With PBEsol, we obtain for phenacite-type dilithium tungstate a cell volume per atom of 13.6 Å^3/atom. In the lab, Li2WO4 (R-3) shows a volume of 13.61 Å³/atom (diffraction).
With revPBE+D3, we obtain for orthorhombic LaGaO3 (Pnma) a cell volume per atom of 12.0 Å^3/atom. Experiment gives it a volume of 11.78 Å³/atom (diffraction).